ZnSi$_2$O$_5$ [Pnnm] by r2SCAN → energy of formation -2.43 eV per atom
Sn2P2Se6 [R-3], temperature: 600, bands: hse06, carriers: holes, doping: 19 by r2SCAN's bands fitted to HSE06's (with spin-orbit coupling) → band gap of the bands used, in HSE06 with spin-orbit coupling 1.66 eV
strontium niobium oxide (SrNbO$_3$) [Imma] by r2SCAN, from the optical spectrum → plasma energy of the free electrons 4.69 eV
SiP [P4$_2$/m], (120)-oriented surface by r2SCAN → work function 4.08 eV
InGe$_2$O$_6$ [P-31m] by r2SCAN+rVV10 → energy of formation -1.69 eV per atom
barium zinc tin arsenide (BaZnSnAs) [I4/mmm] by PBEsol → resistivity at 300 K of a square wire 8 nm wide, with spin-orbit coupling 39.7 μΩ cm
intermetallic ScMn$_2$Pd$_9$ [P4/mmm] by r2SCAN+DMFT at 600 K with a fixed double counting (remark: sensitive to the assumed scattering) → paramagnet's power factor at 600 K by DMFT 2.4 μW/(cm K²)
copper zinc selenide (CuZnSe$_2$) [R3m] by PBEsol → calculated band gap 0.00 eV
beryllium cadmium zinc arsenide (BeCd$_2$ZnAs$_8$) [P-1], (110)-oriented surface by r2SCAN+rVV10 → surface energy 0.52 J/m²
KNa$_4$(CN$_2$)$_2$(N$_3$) [C2/m], (22-1)-oriented surface by r2SCAN → surface energy 0.66 J/m²
CdZnTeSe [R3m] by r2SCAN+rVV10 → energy of formation -0.64 eV per atom
intermetallic LiNi$_2$Al [Fm-3m] by r2SCAN+rVV10 → density 5.68 g/cm³, energy above competing phases 33 meV/atom, cohesive energy 4.15 eV/atom, states at Fermi level 0.34 per eV per atom
Co2P [Fm-3m], (331) surface, no spin by r2SCAN → work function 4.59 eV
nickel iron sulfide (Ni$_2$FeS$_3$) [P6$_3$/mcm] by r2SCAN → largest atomic moment 3.22 μB, magnetisation 0.00 T
α-Ga2O3 [R-3c], temperature: 300, bands: hse06, carriers: electrons, doping: 19 by strained cells' stresses (r2SCAN) → longitudinal modulus, as AMSET was given it 373 GPa
tungsten molybdenum oxide (WMoO$_6$) [Fm-3m] by r2SCAN+U → energy of formation -1.97 eV per atom
Al4B9 [R-3m] by r2SCAN → energy of formation -0.07 eV per atom
beryllium vanadium sulfide (Be$_4$VS$_5$) [P3m1] by HSE06 → calculated least direct gap 2.49 eV
Lu$_2$O$_2$Se [P6$_3$/mmc] by r2SCAN+rVV10 → density 9.54 g/cm³, energy above competing phases -88 meV/atom, cohesive energy 6.92 eV/atom
SrNd$_2$B$_{15}$H$_2$ [I4/mmm] by r2SCAN → energy of formation -0.51 eV per atom
cubic CaTiO3 [Pm-3m] by r2SCAN → energy of formation -3.38 eV per atom [measured: CaTiO3 (Pnma): formation enthalpy = -1661 kJ/mol (298 K, Kubaschewski's thermochemical tables)]
SnTe2 [P-3m1], (01-13) surface by r2SCAN+rVV10 → surface energy 0.25 J/m²
protactinium rhodium antimonide (Pa$_3$Rh$_3$Sb$_4$) [R3m] by r2SCAN → bulk modulus 89 GPa
TaNS [P2$_1$3], (221)-oriented surface by r2SCAN → surface energy 1.16 J/m²